{"formula": "tetragonal TiAl4", "sg": "I4/m", "xc": "optB88-vdW", "D(E) averaged from about 0.2 eV below to about 0.2 eV above EF [states/eV per atom]": 0.653}
{"formula": "TiHf4AlC2", "sg": "P-6m2", "xc": "TM", "volume [Å3/atom]": 16.4}
{"formula": "Mg3Pd4Al2", "sg": "P-3m1", "xc": "DFT-LDA", "volume [Å3/atom]": 14.7}
{"formula": "monoclinic In3AlP3Bi", "sg": "Cm", "xc": "r²SCAN", "heat of formation [eV per atom]": -0.28}
{"formula": "tetragonal Ag2AuTlTiSe4", "sg": "P-42m", "xc": "HSE", "D_calc [g/cc]": 6.249, "nearest-neighbor distance averaged over all atoms [Å]": 2.580, "a-axis lattice constant [Å]": 6.491, "cell parameter along the c axis [Å]": 6.185, "mean distance d_avg of the 4 nearest atoms from the Se site [Å]": 2.608}
{"formula": "orthorhombic PbHg2ZnTe4", "sg": "Pmm2", "xc": "r2SCAN0", "theoretical band gap [eV]": 1.47}
{"formula": "SnCGeSi5", "sg": "Pmm2", "xc": "PET-MAD-S 1.6 (machine-learned potential)", "frequency of the lowest Γ-point optical mode (negative values denote imaginary frequencies) [cm^-1]": 81.81}
{"formula": "orthorhombic Ca3SeC3", "sg": "Cmmm", "case": "+1.5% uniaxial strain along [010], other dimensions held", "xc": "r²SCAN", "theoretical band gap [eV]": 0.56}
{"formula": "monoclinic Sn2Se5", "sg": "C2/m", "xc": "r²SCAN", "remark": "without LO-TO splitting", "highest Γ-point phonon frequency [cm^-1]": 224}
{"formula": "monoclinic Sc4TiVPd6", "sg": "C2/m", "xc": "r²SCAN", "remark": "doubtful", "volume [Å3/atom]": 17.1}
{"formula": "tetragonal Pb4CGe3", "sg": "P-4m2", "case": "-3% biaxial strain in the (001) plane", "xc": "GGA-PBEsol", "D(E) averaged from about 0.2 eV below to about 0.2 eV above EF [states/eV per atom]": 0.223, "elastic strain energy [meV/atom]": 9.155, "⟨σ∥⟩ (tension positive) [GPa]": -1.885}
{"formula": "rhombohedral Mg2Zn5Se7", "sg": "R3m", "case": "on the lattice of Mg2Zn5S7", "xc": "HSE", "theoretical band gap [eV]": 3.24}
{"formula": "orthorhombic TiV2RuN2", "sg": "Imm2", "xc": "SevenNet-0 (machine-learned potential)", "arithmetic mean of the Voigt and Reuss shear moduli [GPa]": 60.37, "Young's modulus E in the Hill approximation [GPa]": 163.0, "Poisson's ratio from the Hill-averaged bulk and shear moduli": 0.350, "isotropic aggregate VP [km/s]": 6.074, "speed of sound (shear waves, polycrystal) [km/s]": 2.916, "Debye temperature (elastic) [K]": 440.7}
{"formula": "trigonal TaTi2SiC4", "sg": "P3m1", "case": "-2.4% uniaxial strain along [0001]", "xc": "r²SCAN", "volume [Å3/atom]": 12.6}
{"formula": "rhombohedral GaInBi2", "sg": "R3m", "xc": "r²SCAN", "D_calc [g/cc]": 7.081, "nearest-neighbor distance averaged over all atoms [Å]": 2.797, "a-axis lattice constant [Å]": 4.637, "cell parameter along the c axis [Å]": 22.76, "mean distance d_avg of the 4 nearest atoms from the In site [Å]": 2.894}
{"formula": "ScInPbCl6", "sg": "P312", "xc": "DFT-LDA", "remark": "doubtful: it relaxed to a cell whose proportions differ from the given one's by over 8%", "heat of formation [eV per atom]": -1.67}
{"formula": "cubic RuIr3", "sg": "Pm-3m", "xc": "GGA-PBEsol", "D(E) averaged from about 0.2 eV below to about 0.2 eV above EF [states/eV per atom]": 0.906, "average Fermi velocity [10⁵ m/s]": 6.519, "unscreened plasma energy averaged over polarisation directions [eV]": 10.10, "(ρλ)_avg over directions [10⁻¹⁶ Ω m²]": 3.918, "total energy with respect to the I4/mmm structure [meV/atom]": -1.26}
{"formula": "ZnTe", "sg": "F-43m", "case": "+4.5% shear strain between [110] and [001]", "xc": "evGW0@r2SCAN", "theoretical band gap [eV]": 2.37, "observed": "unstrained ZnTe (F-43m): band gap 2.39 eV (2 K)"}
{"formula": "tetragonal Hg5S4Te", "sg": "I-4m2", "xc": "SevenNet-0 (machine-learned potential)", "compression modulus [GPa]": 44}
{"formula": "KHI2", "sg": "R-3m", "xc": "GGA-PBEsol", "elastic modulus C44 [GPa]": 0.97}
{"formula": "monoclinic WInO4", "sg": "P21/c", "xc": "HSE", "D(E) averaged from about 0.4 eV below to about 0.4 eV above EF [states/eV per atom]": 0.313, "arithmetic mean of the Voigt and Reuss shear moduli [GPa]": 77.82, "Young's modulus E in the Hill approximation [GPa]": 207.1, "Poisson's ratio from the Hill-averaged bulk and shear moduli": 0.330, "isotropic aggregate VP [km/s]": 6.058, "speed of sound (shear waves, polycrystal) [km/s]": 3.049}
{"formula": "B2 RuAl", "sg": "Pm-3m", "xc": "GGA-PBEsol", "compression modulus [GPa]": 221, "observed": "bulk modulus 208 GPa (polycrystal, experimental column of Table 8)"}
{"formula": "Nb4SiC2P", "sg": "P-6m2", "xc": "r²SCAN", "resistivity ρ at 300 K [μΩ·cm]": 24.4}
{"formula": "tetragonal HfPdCuSi2", "sg": "I-4m2", "xc": "GGA-PBEsol", "(ρλ)_ab [10⁻¹⁶ Ω m²]": 16.05, "c-axis resistivity–mean free path product [10⁻¹⁶ Ω m²]": 15.38, "Poisson's ratio from the Hill-averaged bulk and shear moduli": 0.323, "isotropic aggregate VP [km/s]": 5.384, "speed of sound (shear waves, polycrystal) [km/s]": 2.751, "Debye temperature (elastic) [K]": 375.4}
{"formula": "triclinic Li2InAlSeS3", "sg": "P1", "case": "+0.8% biaxial strain in the (001) plane", "xc": "r²SCAN", "theoretical Eg (direct) [eV]": 3.205}
{"formula": "SrCu2Ge", "sg": "R-3m", "case": "on the lattice of SrCu2Sn", "xc": "GGA-PBEsol", "resistivity ρ at 300 K [μΩ·cm]": 31.6}
{"formula": "rhombohedral aluminum monotelluride", "sg": "R-3m", "case": "+1.5% biaxial strain in the (0001) plane", "xc": "r2SCAN+D3(BJ)", "theoretical band gap [eV]": 1.23}
{"formula": "monoclinic BaSrLaHfO6", "sg": "Cm", "xc": "HSE", "remark": "doubtful: the cell and its end members may not have kept one structure", "alloy formation enthalpy from the C2/m parent compounds Ba2LaHfO6 and Sr2LaHfO6 [meV/atom]": 3.351}
{"formula": "monoclinic Nb6V4CrFe", "sg": "C2/m", "xc": "DFT-LDA", "D(E) averaged from about 0.4 eV below to about 0.4 eV above EF [states/eV per atom]": 1.224}
{"formula": "tetragonal MnSnAl", "sg": "P42/mmc", "xc": "PBEsol+SOC", "D(E) averaged from about 0.2 eV below to about 0.2 eV above EF [states/eV per atom]": 0.676, "highest spin moment of any atom [μ_B]": 1.648, "maximum absolute site-resolved orbital moment m_orb [μ_B]": 0.033}
{"formula": "LiThNTe", "sg": "R-3m", "xc": "optPBE-vdW", "hole effective mass (harmonic mean over directions) [m0]": 0.625, "arithmetic mean of the Voigt and Reuss shear moduli [GPa]": 37.67, "Young's modulus E in the Hill approximation [GPa]": 94.93, "elastic modulus C11 [GPa]": 119.5, "elastic modulus C12 [GPa]": 50.74}
{"formula": "Cs2PbBr4", "sg": "C2/m", "case": "+1% biaxial strain in the (010) plane", "xc": "DD-RSH-CAM", "theoretical Eg (direct) [eV]": 5.225}